{"formula": "tetragonal NiIn4Ag", "sg": "P4/mmm, no. 123", "case": "under biaxial strain of +1.5% in the (001) plane", "xc": "r2SCAN-L", "N(E) within ~0.2 eV of E_F [states/eV per atom]": 0.415}
{"formula": "tetragonal CaAg2Ge2", "sg": "I4/mmm, no. 139", "xc": "DFT-PBEsol", "V/N [Å3/atom]": 20, "measured": "volume = 20.49 Å³/atom (diffraction)"}
{"formula": "rhombohedral MgCoNi3O8", "sg": "R-3m, no. 166", "case": "under biaxial strain of -1.5% in the (11-20) plane", "xc": "DFT-HSE06", "calculated energy band gap [eV]": 0.0}
{"formula": "tetragonal HgF (dimercury difluoride)", "sg": "I4/mmm, no. 139", "xc": "SevenNet-l3i5 (machine-learned potential)", "remark": "doubtful: it includes the strain energy of another functional's geometry", "enthalpy of formation [eV/atom]": -1.2, "measured": "formation enthalpy = -492 kJ/mol for Hg2F2, or -1.27 eV/atom (tetragonal, 298 K)"}
{"formula": "tetragonal CHN", "case": "at p = 0.5 GPa", "xc": "HSE06+D3", "V/N [Å3/atom]": 13}
{"formula": "TiCoPtCu", "sg": "Pmmm", "case": "at 6 GPa", "xc": "LDA+SOC", "N(E) within ~0.2 eV of E_F [states/eV per atom]": 0.234, "mean magnitude of the group velocity on the Fermi surface [10⁵ m/s]": 3.469}
{"formula": "magnesium aluminium oxide spinel", "sg": "Fd-3m, no. 227", "case": "uniaxial strain ε = +0.75% along [111]", "xc": "MACE-MPA-0 (machine-learned potential)", "V/N [Å3/atom]": 10, "measured": "unstrained MgAl2O4 (Fd-3m): volume = 9.45 Å³/atom (diffraction)"}
{"formula": "tetragonal Co3PtN", "sg": "P-4m2, no. 115", "xc": "DFT-r2SCAN", "remark": "not the ground state", "V/N [Å3/atom]": 11}
{"formula": "BaNa2GeSSe3", "sg": "Cmc21", "xc": "DFT-PBEsol", "electron effective mass m* [m_0]": 0.46}
{"formula": "orthorhombic InCuO", "sg": "Cmme, no. 67", "xc": "DFT-r2SCAN", "N(E) within ~0.2 eV of E_F [states/eV per atom]": 0.112}
{"formula": "monoclinic RbKCu4Cl4I2", "sg": "Pm, no. 6", "xc": "DFT-r2SCAN", "calculated minimum direct band gap [eV]": 2.461}
{"formula": "InAlB2N4", "sg": "P3m1", "xc": "DFT-PBEsol", "m_h* (harmonic average over directions) [m_0]": 0.609, "shear modulus (VRH average) [GPa]": 82.52, "polycrystalline Young's modulus (Hill) [GPa]": 220.0, "elastic stiffness c11 [GPa]": 295.4, "elastic stiffness c12 [GPa]": 182.2}